Computed values

rev-vdW-DF2 run on CHf₄N₃ (space group Pm3̄m), +1% (001) biaxial strain finished: DOS within ~0.2 eV of EF = 0.270 states/eV per atom, energy relative to the unstrained structure = 4.583 meV atom⁻¹, mean in-plane normal stress in the tension-positive convention = 6.064 GPa
DFT-LDA run on ordered Sn₀.₅Ge₀.₅O (space group P4/nmm), +4.5% (001) biaxial strain (remark: without LO-TO splitting) finished: highest-frequency Γ mode without LO–TO splitting = 502 cm^-1
MEAM (force field) run on 2H-AlN, -1.6% (0001) biaxial strain finished: atomic volume = 10.3 Å³ per atom [lab value: unstrained AlN (P63mc): volume = 10.43 Å³/atom (diffraction)]
PET-OMAD-S (machine-learned potential) run on tetragonal BaO₃Ti, (110) biaxial strain, ε∥ = +2.4%, ε⊥ = 0 finished: energy relative to the unstrained structure = 12.85 meV atom⁻¹, mean in-plane normal stress in the tension-positive convention = 6.322 GPa
GGA-PBE run on ordered In₀.₇₅Ga₀.₂₅As (space group Amm2) finished: longest In bond length in the first coordination shell = 2.696 Å
PET-OMat-S (machine-learned potential) run on As₂O₆Pb (space group P3̄1m) finished: atomic volume = 13.3 Å³ per atom
HSE run on magnesiochromite (Cr₂MgO₄) (remark: not the ground state) finished: net spin moment = 0.86 μB/atom
GGA-PBEsol run on AlB₂Mn₂ MAB phase (space group Cmmm) finished: net spin moment = 0.13 μB/atom
GGA-PBEsol run on Ge2ZrTiO6 (space group Pmm2), at 3 GPa finished: longest Ti bond length in the first coordination shell = 1.714 Å, relative change in volume ΔV/V0 = -3.149 %
GGA-PBE run on MoRh (space group R3̄m) finished: wavenumber of the lowest-lying optical phonon at the Brillouin zone centre (negative if imaginary) = 107.9 cm^-1
GGA-PBEsol run on perovskite BaO₃Sn, uniaxial strain ε = -0.75% along [110] finished: wavenumber of the lowest-lying optical phonon at the Brillouin zone centre (negative if imaginary) = 124.7 cm^-1
GGA-PBE run on GaAlO3 (space group Cm), +1% biaxial strain in the (100) plane finished: energy relative to the unstrained structure = 1.547 meV atom⁻¹, mean in-plane normal stress in the tension-positive convention = 2.539 GPa